HSE06@PBE gives 4H-gallium selenide ((0001) plane strained biaxially by -2.4%) a theoretical smallest direct gap of 2.194 eV. As measured, GaSe (P63mc) has a band gap of 3.5 eV (film, 1 layer, 77 K, scanning tunnelling spectroscopy).